DFT results

compound & space group & system & method & remark & result & expt. \\
\hline
EuIn2P2 & P63/mmc & - & r2SCAN+rVV10 & - & minimum In–P interatomic distance 2.62 Å; minimum Eu–P interatomic distance 2.99 Å & - \\
α-silver aluminate & - & Al vacancy ($\mathrm{V_{Al}}$) & r2SCAN with HSE06 band edges & further charges may be stable & trap level E$_{t}$ − E$_{v}$ (2-/3-) 1.38 eV; trap depth E$_{c}$ − E$_{t}$ (2-/3-) 1.42 eV & - \\
copper nitride & Pm$\bar{3}$m & S replacing N ($\mathrm{S_{N}}$) & r2SCAN with HSE06 band edges & - & number of unpaired electrons (q = 0) 1; number of unpaired electrons (q = -1) 0.00 & - \\
MnVS$_{4}$ & C2/m & - & r2SCAN+rVV10 & - & minimum Mn–S interatomic distance 2.34 Å; minimum V–S interatomic distance 2.36 Å & - \\
rutile MoO2 & P42/mnm & neutral O vacancy, O-rich & r2SCAN+U & - & ΔE$_{f}$ without atomic relaxation 5.11 eV; Δμ$_{tot}$ 2 μ_B & - \\
ErNiB$_{4}$ & Pbam & (211) face, outermost layer ErNiB$_{4}$, subsurface ErNiB$_{4}$ & r2SCAN & - & E$_{surf}$ 1.98 J/m^2 & - \\
CaIrZn$_{3}$ & P4/nmm & (110) face, outermost layer a half-occupied layer of CaZn, subsurface IrZn$_{2}$ & r2SCAN & - & E$_{surf}$ 0.75 J/m^2 & - \\
niobium disulfide & P6$_{3}$mc & - & r2SCAN+rVV10 & - & layer exfoliation energy 22.9 meV/Å²; E$_{exfol}$/atom 74 meV/atom; N(E$_{F}$) of the monolayer 0.51 per eV per atom; monolayer work function 6.02 eV; net magnetic moment of the monolayer 0.87 μB per formula unit & - \\
Heusler Fe$_{2}$TiSn & Fm$\bar{3}$m & (110) face, outermost layer Fe$_{2}$TiSn, subsurface Fe$_{2}$TiSn & r2SCAN & - & vacuum work function 4.46 eV & - \\
Mn$_{3}$Co$_{4}$Al & I4/mmm & (101) face, outermost layer Mn, subsurface Co, Mn, Co and Mn & r2SCAN & - & vacuum work function 3.90 eV & - \\
CaAl$_{2}$As$_{2}$O$_{7}$ & R32 & (0001) face, outermost layer a half-occupied layer of Ca, subsurface 3 O & r2SCAN & - & E$_{surf}$ 0.84 J/m^2 & - \\
CdZnS$_{2}$ & Pmc2$_{1}$ & Cd self-interstitial ($\mathrm{Cd_{i}}$) & r2SCAN with HSE06 band edges & further charges may be stable & number of unpaired electrons (q = +2) 0.00; number of unpaired electrons (q = +1) 1; number of unpaired electrons (q = 0) 0.00 & - \\
TiGeO$_{4}$ & P2$_{1}$/c & N replacing O ($\mathrm{N_{O}}$), 4e site (0.35, 0.7, 0.66) & r2SCAN with HSE06 band edges & - & number of unpaired electrons (q = +1) 0.00; number of unpaired electrons (q = 0) 1; number of unpaired electrons (q = -1) 0.00 & - \\
2H-WTe2 & P63/mmc & - & r2SCAN+rVV10 & - & average volume per atom 25.7 Å³/atom & - \\
Sr$_{4}$Fe$_{4}$O$_{11}$ & Cmmm & - & r2SCAN+U & - & average volume per atom 12.2 Å³/atom & volume = 12.17 Å³/atom (diffraction) \\
Ba$_{2}$ZnTeO$_{6}$ & R$\bar{3}$m & (01$\bar{1}$2) face, outermost layer Ba, subsurface O, from the bulk band edges & r2SCAN & - & conduction band minimum below the vacuum level 1.97 eV & - \\
half-Heusler TiCoSb & F-43m & (111) surface, ending in Sb over Co, from the bulk band edges & HSE06 & - & conduction band minimum below the vacuum level 3.72 eV & - \\
scandium monosulfide & P6$_{3}$/mmc & (10$\bar{1}$0) face, outermost layer S (out of Sc$_{2}$S), subsurface 2 Sc (out of Sc$_{2}$S) and 2 S & r2SCAN & - & shift of the outer S atoms toward the vacuum, relative to the slab midplane -0.18 Å & - \\
Cu$_{2}$CdSiSeS$_{3}$ & Cm & (001) face, outermost layer a half-occupied layer of Cu, subsurface SeS, from the bulk band edges & HSE06 & - & valence band maximum below the vacuum level 5.42 eV & - \\
SrNi$_{2}$Ge & P6$_{3}$/mmc & (0001) face, outermost layer a half-occupied layer of Sr, subsurface Ni & r2SCAN & - & shift of the outer Sr atoms toward the vacuum, relative to the slab midplane -0.27 Å & - \\
Cu$_{2}$CdSiSe$_{3}$S & Cm & Se vacancy ($\mathrm{V_{Se}}$), Wyck. 2a, frac. coords. 0.64 0 0.22 & r2SCAN with HSE06 band edges & - & number of unpaired electrons (q = +2) 0.00; number of unpaired electrons (q = 0) 0.00; number of unpaired electrons (q = -1) 1 & - \\
SrZr$_{6}$O$_{2}$F$_{22}$ & P6$_{3}$mc & antisite Zr on the Sr sublattice ($\mathrm{Zr_{Sr}}$), under the most favorable growth conditions for the defect & r2SCAN with HSE06 band edges & further charges may be stable; The perfect crystal gains by a distortion that a defect or a carrier set off in another calculation, so it is probably unstable at 0 K, and these numbers are for the undistorted form & defect formation energy ΔH$_{D}$,q (q = +2, E$_{F}$ = E$_{V}$) -9.51 eV & - \\
moganite (silica) & - & Al replacing Si ($\mathrm{Al_{Si}}$), on the 8f position with (x, y, z) = (0.17, 0.25, 0.15) & r2SCAN with HSE06 band edges & further charges may be stable & number of unpaired electrons (q = 0) 1; number of unpaired electrons (q = -1) 0.00 & - \\
NaGaO2 & Pna21 & Ga on Na's site & r2SCAN with HSE06 band edges & further charges may be stable & number of unpaired electrons (q = +2) 0.00; number of unpaired electrons (q = +1) 1; number of unpaired electrons (q = 0) 0.00 & - \\
Cu2ZnGeTe4 & I-4 & (112) surface, ending in Cu2ZnGe over 4 Te & r2SCAN+rVV10 & - & vacuum work function 4.45 eV & - \\
LaZn$_{3}$As$_{3}$ & Pnma & Mg replacing La ($\mathrm{Mg_{La}}$), under the most favorable growth conditions for the defect & r2SCAN with HSE06 band edges & - & defect formation energy ΔH$_{D}$,q (q = 0, E$_{F}$ = E$_{V}$) 0.82 eV; defect formation energy ΔH$_{D}$,q (q = -1, E$_{F}$ = E$_{V}$) 0.83 eV & - \\
Y0.75Sc1.25O3 & Ia-3 & random alloy & r2SCAN & - & average Y–O bond length 2.25 Å; average Sc–O bond length 2.14 Å & - \\
strontium tetraborate & Pmn2$_{1}$ & (110) face, outermost layer SrO, subsurface O & r2SCAN & - & E$_{SS}$ − E$_{V}$ (filled surface states) 0.45 eV; energy separation of unfilled surface states below the conduction-band bottom 2.31 eV; directionally averaged tensile surface stress 0.1 N/m & - \\
rock-salt strontium telluride & - & Sb replacing Te ($\mathrm{Sb_{Te}}$) & r2SCAN+rVV10 with HSE06 band edges & - & number of unpaired electrons (q = +1) 2; number of unpaired electrons (q = 0) 1; number of unpaired electrons (q = -1) 0.00 & - \\
moskvinite KNa$_{2}$YSi$_{6}$O$_{15}$ & - & N replacing O ($\mathrm{N_{O}}$), 8h site at (0, 0.12, 0.41) & r2SCAN with HSE06 band edges & further charges may be stable & number of unpaired electrons (q = 0) 1; number of unpaired electrons (q = -1) 0.00 & - \\
Gd$_{2}$Mo$_{4}$O$_{15}$ & P$\bar{1}$ & - & r2SCAN & - & minimum Mo–O interatomic distance 1.72 Å; minimum Gd–O interatomic distance 2.29 Å & - \\
HZO & P$\bar{1}$ & (1$\bar{1}$1) face, outermost layer O, subsurface O and O, from the bulk band edges & r2SCAN & - & conduction band minimum below the vacuum level 2.84 eV & - \\